{"formula": "K2SeBr6", "sg": "Fm-3m", "case": "+0.5% [110] uniaxial strain", "xc": "PET-OMat-S (machine-learned potential)", "mean atomic volume [A^3/atom]": 34.2, "lab value": "unstrained K2SeBr6 (Fm-3m): volume 30.91 Å³/atom (diffraction)"}
{"formula": "Ge4SSe3", "sg": "Pm", "xc": "GLLB-SC", "conduction-band effective mass [mₑ]": 0.26}
{"formula": "Ca2SnGeF8", "sg": "P4mm", "case": "using the Sr2SnGeF8 cell parameters", "xc": "DFT-LDA", "remark": "doubtful", "reciprocal of the direction-averaged inverse hole effective mass [mₑ]": 6.223}
{"formula": "WMoS2Te2", "case": "sheet", "xc": "GGA-PBEsol", "reciprocal of the direction-averaged inverse hole effective mass [mₑ]": 0.570}
{"formula": "ilmenite-type ZnSnO3", "sg": "R-3", "case": "+1.5% biaxial strain in the (0001) plane", "xc": "PET-OMat-S (machine-learned potential)", "lowest optical phonon frequency at Γ (imaginary shown as negative) [cm⁻¹]": 102.2}
{"formula": "wurtzite BN", "case": "ε_biax = +2% in the (11-20) plane, all other strains zero", "xc": "GGA-PBEsol", "strain energy Es [meV per atom]": 14.51, "avg. in-plane stress (+ = tension) [GPa]": 19.47}
{"formula": "LaCu3Pt2", "sg": "P6/mmm", "case": "+1.6% strain along [1-100], no Poisson relaxation", "xc": "PET-OMat-S (machine-learned potential)", "strain energy Es [meV per atom]": 2.388, "uniaxial stress (tension positive) [GPa]": 2.714}
{"formula": "L12 PdCu3", "sg": "Pm-3m", "case": "-1% biaxial strain in the (111) plane", "xc": "MEAM (force field)", "remark": "without LO-TO splitting", "top zone-centre optical mode [cm⁻¹]": 222}
{"formula": "CrGa4", "sg": "C2/m", "case": "(001)-plane biaxial strain: -2%", "xc": "GGA-PBE", "length of lattice vector a [Å]": 8.887, "lattice parameter b [Å]": 3.739, "c lattice constant [Å]": 6.195, "ρ [g/cm3]": 6.984, "average nearest-neighbor distance [Å]": 2.680, "minimum first-shell coordination distance d_min of Cr [Å]": 2.729}
{"formula": "Zr2SnMoSe8", "sg": "P2/m", "xc": "GGA-PBEsol", "DOS within ~0.4 eV of EF [states/eV per atom]": 0.417}
{"formula": "Pb2HfTiO6", "sg": "P4mm", "xc": "DFT-LDA", "reciprocal of the direction-averaged inverse hole effective mass [mₑ]": 0.484}
{"formula": "ZrNb2N3", "sg": "P-3m1", "xc": "GGA-PBEsol", "DOS within ~0.2 eV of EF [states/eV per atom]": 0.438}
{"formula": "Mg2CdZn2S5", "sg": "R3m", "xc": "MACE-MPA-0 (machine-learned potential)", "remark": "without LO-TO splitting", "top zone-centre optical mode [cm⁻¹]": 374}
{"formula": "GeSiO4", "sg": "R-3m", "xc": "rigid-ion Morse (force field)", "mean atomic volume [A^3/atom]": 18.9}
{"formula": "Nb2O5", "sg": "Pmm2", "case": "+1.6% biaxial strain in the (010) plane", "xc": "GGA-PBEsol", "mean atomic volume [A^3/atom]": 12.6, "lab value": "unstrained Nb2O5 (C2/c): volume 11.91 Å³/atom (diffraction)"}
{"formula": "In3GaAs2Bi2", "sg": "P-4m2", "xc": "PBEsol+D3", "remark": "without LO-TO splitting", "top zone-centre optical mode [cm⁻¹]": 208}
{"formula": "RbAgS", "sg": "P4/nmm", "xc": "GGA-PBEsol", "C33 [GPa]": 40.71, "C44 [GPa]": 12.41, "polycrystalline Poisson's ratio ν (Hill average)": 0.293, "vL (polycrystal) [km s⁻¹]": 3.136, "polycrystalline shear wave velocity [km s⁻¹]": 1.698, "ΘD (elastic) [K]": 194.3}
{"formula": "TiTaGe2", "sg": "P4/mmm", "xc": "GGA-PBE", "DOS within ~0.2 eV of EF [states/eV per atom]": 0.810, "mean Fermi velocity ⟨vF⟩ [10⁵ m/s]": 3.954, "Drude plasma energy ħω_p averaged over directions [eV]": 6.028, "Drude plasma frequency for light polarized in the basal plane [eV]": 6.374, "c-axis Drude plasma frequency [eV]": 5.267, "direction-averaged ρλ [10⁻¹⁶ Ω m²]": 7.838}
{"formula": "HfZr3O8", "sg": "P-4m2", "case": "+1.6% biaxial strain in the (110) plane, other dimensions held", "xc": "GGA-PBEsol", "average nearest-neighbor distance [Å]": 2.073, "minimum first-shell coordination distance d_min of Zr [Å]": 2.075, "maximum first-shell bond length around zirconium [Å]": 2.076}
{"formula": "LaAuCdCu", "sg": "F-43m", "xc": "SevenNet-l3i5 (machine-learned potential)", "E_form [eV/atom]": -0.43}
{"formula": "Hf2TiVO8", "sg": "Cm", "case": "-2.25% [001] uniaxial strain", "xc": "r²SCAN", "maximum first-shell bond length around oxygen [Å]": 2.512, "average strain perpendicular to the loading direction [%]": 0.726}
{"formula": "ScGa3O6", "sg": "Cm", "case": "(001)-plane biaxial strain: +3%", "xc": "GGA-PBEsol", "mean atomic volume [A^3/atom]": 11.0}
{"formula": "YSc2AlN4", "sg": "Cmme", "xc": "GGA-PBEsol", "total energy with respect to the I4/mmm-ordered phase [meV per atom]": 27.72}
{"formula": "PbSb2O6-type CaSb2O6", "case": "ε_biax = +2.4% in the (10-10) plane, all other strains zero", "xc": "HSEsol", "calculated energy band gap [eV]": 4.19, "lab value": "unstrained CaSb2O6 (P-31m): band gap 5.0 eV (powder, optical)"}
{"formula": "C40 VSi2", "sg": "P6422", "xc": "GGA-PBE", "DOS within ~0.2 eV of EF [states/eV per atom]": 0.592}
{"formula": "FeCoNi", "sg": "P3m1", "xc": "GGA-PBE", "DOS within ~0.2 eV of EF [states/eV per atom]": 1.229, "mean Fermi velocity ⟨vF⟩ [10⁵ m/s]": 2.458, "spin polarization near the Fermi level [%]": -63.75, "maximum spin magnetic moment on a single atom [Bohr magnetons]": 2.412}
{"formula": "Zn2SSe", "sg": "P3m1", "case": "(0001)-plane biaxial strain: +1%", "xc": "PBE+U", "reciprocal of the direction-averaged inverse hole effective mass [mₑ]": 0.359, "strain energy Es [meV per atom]": 1.687, "avg. in-plane stress (+ = tension) [GPa]": 1.260}
{"formula": "AlPO4", "sg": "I-4", "case": "(001)-plane biaxial strain: -2%", "xc": "r2SCAN+D4", "mean electronic dielectric constant ε∞": 2.127, "static refractive index n(0) averaged over directions": 1.458, "extraordinary minus ordinary refractive index": 0.008, "lab value": "unstrained AlPO4 (P3221): electronic permittivity 2.32 (in the basal plane, optical value quoted from Weber's handbook); unstrained AlPO4 (berlinite, P3121): refractive index 1.524 (mean of ordinary and extraordinary indices, wavelength not clearly stated)"}
{"formula": "W3MoSi8", "sg": "P2/m", "case": "(010)-plane biaxial strain: -3%", "xc": "r²SCAN", "DOS within ~0.4 eV of EF [states/eV per atom]": 0.083, "strain energy Es [meV per atom]": 50.27, "avg. in-plane stress (+ = tension) [GPa]": -21.44}
{"formula": "WN", "sg": "P6_3mc", "case": "(10-10)-plane biaxial strain: +2.4%", "xc": "PW91", "DOS within ~0.2 eV of EF [states/eV per atom]": 0.632, "mean Fermi velocity ⟨vF⟩ [10⁵ m/s]": 4.179}
{"formula": "WSeTe", "case": "2D sheet, uniaxial ε = +1.5% along the shortest lattice translation", "xc": "DFT-LDA", "strain energy Es [meV per atom]": 2.427, "uniaxial stress (tension positive) [N/m]": 1.619}
{"formula": "AsVSe4", "sg": "P-6m2", "xc": "PBE+D3(BJ)", "E_form [eV/atom]": -0.25}